A (11-20)-oriented surface of Ga<sub>2</sub>AlAs<sub>3</sub> (No. 156) (10.2 Å thick film) was studied in r2SCAN meta-GGA, where its calculated minimum direct band gap equals 1.483 eV.

Experiment gives GeSe (Pnma) a smallest direct gap of 1.52 eV (nanostructure, 4 layers, diffuse reflectance). A free-standing 2D crystal of orthorhombic germanium monoselenide (4-layer) was studied in HSE06@PBE, where its calculated minimum direct band gap equals 1.371 eV.

Measurements on bulk SiO2 (P42/mnm) find an optical gap of 8.75 eV (single crystal, 290 K, optical absorption threshold). A (1 1 0)-oriented surface of orthorhombic tridymite (silicon dioxide) (No. 20) (13.2 Å thick film) was studied in HSE06@PBE, where its calculated minimum direct band gap equals 3.543 eV.

Measurements on CdO (cubic, Fm-3m) find a smallest direct gap of 2.27 eV. Within HSE06+D3(BJ), CdO (F-43m) is found to have a calculated minimum direct band gap of 0.994 eV.